DFT results

[DFT (r2SCAN)] Ho3Ge2Si3 (P-62c, hexagonal): atomic volume = 20.0 Å³/atom
[DFT (r2SCAN)] Nb7P4 (C2/m, monoclinic): atomic volume = 15.8 Å³/atom [experiment: volume = 15.65 Å³/atom (diffraction)]
[DFT (r2SCAN)] padmaite (BiPdSe): atomic volume = 22.9 Å³/atom
[DFT (r2SCAN)] NaCl-type BaPo: atomic volume = 46.7 Å³/atom
[r²SCAN+rVV10] BeAu2SiSe4 (I-4, tetragonal): atomic volume = 21.7 Å³/atom
[DFT (r2SCAN)] AuSb2 (C2/c): atomic volume = 27.7 Å³/atom [experiment: AuSb2 (Fm-3m): volume = 24.57 Å³/atom (diffraction)]
[r²SCAN+rVV10] LiAlS2 (Pna21): atomic volume = 19.6 Å³/atom
[r²SCAN+rVV10] Ag16Hg7FeSn8Se32 (Cm, monoclinic): atomic volume = 27.4 Å³/atom
[DFT (r2SCAN)] Mn2CuAl3 (Cmmm, orthorhombic): atomic volume = 13.5 Å³/atom
[r²SCANh] Mg7GaV8O16 (P-1, triclinic): atomic volume = 9.7 Å³/atom
[DFT (r2SCAN)] shandite Co3Sn2S2: atomic volume = 15.4 Å³/atom [experiment: volume = 15.54 Å³/atom (diffraction)]
[r²SCAN+rVV10] Ba4Cu (Cmce, orthorhombic): atomic volume = 53.7 Å³/atom
[hybrid DFT (HSE06)] ZnSnAsP (I212121, orthorhombic): atomic volume = 24.1 Å³/atom
[DFT (r2SCAN)] V4Ni2N (Fd-3m, cubic): atomic volume = 11.2 Å³/atom
[DFT (r2SCAN)] Ag2MgSnSe4 (I-4, tetragonal): atomic volume = 27.4 Å³/atom
[DFT (r2SCAN)] PtSn11O24 (Pmmm, orthorhombic): atomic volume = 12.0 Å³/atom
[DFT (r2SCAN)] orthorhombic perovskite PrInO3: atomic volume = 13.8 Å³/atom
[DFT (r2SCAN)] orthorhombic Sr2Si: atomic volume = 33.4 Å³/atom [experiment: volume = 33.35 Å³/atom (diffraction)]
[r²SCAN+rVV10] NaInTe2 (I4/mcm): atomic volume = 30.9 Å³/atom [experiment: volume = 31.53 Å³/atom (diffraction)]
[DFT (r2SCAN)] Ag16Cu8ReP7Se32 (P1, triclinic): atomic volume = 23.0 Å³/atom
[DFT (r2SCAN)] ZrIrSb (F-43m): atomic volume = 21.1 Å³/atom
[DFT (r2SCAN)] TiMoN2 (P4/mmm, tetragonal): atomic volume = 9.9 Å³/atom
[DFT (r2SCAN)] MgZn3Se4 (I-42m, tetragonal): atomic volume = 23.6 Å³/atom
[DFT (r2SCAN)] Au4Hg9 (I-43m): atomic volume = 22.2 Å³/atom